{"formula": "Cs3Cu3Se4", "sg": "Immm", "xc": "r²SCAN", "volume [Å³ per atom]": 29.7}
{"formula": "Na3TaS4", "sg": "No. 114", "xc": "GGA-PBE", "volume [Å³ per atom]": 23.8}
{"formula": "Cs2PdO2", "sg": "No. 71", "xc": "r²SCAN+rVV10", "volume [Å³ per atom]": 19.8}
{"formula": "Zr5Al3", "sg": "I4/mcm", "xc": "GGA-PBE", "volume [Å³ per atom]": 20.7}
{"formula": "Sr4Mn3SnO12", "sg": "Im-3m", "xc": "r²SCAN+U", "volume [Å³ per atom]": 11.6}
{"formula": "RbCuTiTe3", "sg": "No. 11", "xc": "r²SCAN+rVV10", "volume [Å³ per atom]": 29.4}
{"formula": "Li2PdTe", "sg": "No. 225", "xc": "r²SCAN+rVV10", "volume [Å³ per atom]": 16.2}
{"formula": "Li5AuBi2", "sg": "I-42d", "xc": "r²SCAN+rVV10", "volume [Å³ per atom]": 18.6}
{"formula": "ScFe2Ge2", "sg": "No. 57", "xc": "r²SCAN", "volume [Å³ per atom]": 14.5}
{"formula": "KAuSe", "sg": "No. 194", "xc": "r²SCAN", "volume [Å³ per atom]": 27.2, "measured": "KAuSe (Cmcm): volume 29.27 Å³/atom (diffraction)"}
{"formula": "K6CdO4", "sg": "No. 186", "xc": "r²SCAN", "volume [Å³ per atom]": 19.5}
{"formula": "Na3TlBr4", "sg": "No. 47", "xc": "r²SCAN+rVV10", "volume [Å³ per atom]": 28.9}
{"formula": "ThNi2Pt3", "sg": "No. 191", "xc": "r²SCAN", "volume [Å³ per atom]": 16.5}
{"formula": "TlTaWO6", "sg": "No. 46", "xc": "r²SCAN", "volume [Å³ per atom]": 15.7}
{"formula": "SrCuBi", "sg": "No. 194", "xc": "r²SCAN", "volume [Å³ per atom]": 27.7}
{"formula": "RbCrF4", "sg": "No. 127", "xc": "r²SCAN", "volume [Å³ per atom]": 14.9}
{"formula": "Sr2GeS4", "sg": "No. 4", "xc": "GGA-PBE", "volume [Å³ per atom]": 26.2}
{"formula": "RbBS3", "sg": "No. 14", "xc": "r²SCAN", "volume [Å³ per atom]": 23.9, "measured": "volume 23.33 Å³/atom (diffraction)"}
{"formula": "filled skutterudite LaRu4P12", "xc": "GGA-PBE", "volume [Å³ per atom]": 15.7}
{"formula": "Li5FeN3", "sg": "C2/m", "xc": "r²SCAN", "volume [Å³ per atom]": 9.0}
{"formula": "Mn2Fe3NiAs2", "sg": "No. 38", "xc": "r²SCAN", "volume [Å³ per atom]": 13.7}
{"formula": "Zr5PtP", "sg": "No. 9", "xc": "r²SCAN", "volume [Å³ per atom]": 21.2}
{"formula": "InCrF6", "sg": "No. 148", "xc": "r²SCAN+U", "volume [Å³ per atom]": 13.1}
{"formula": "Tl3TaSe4", "sg": "No. 217", "xc": "GGA-PBE", "volume [Å³ per atom]": 32.8}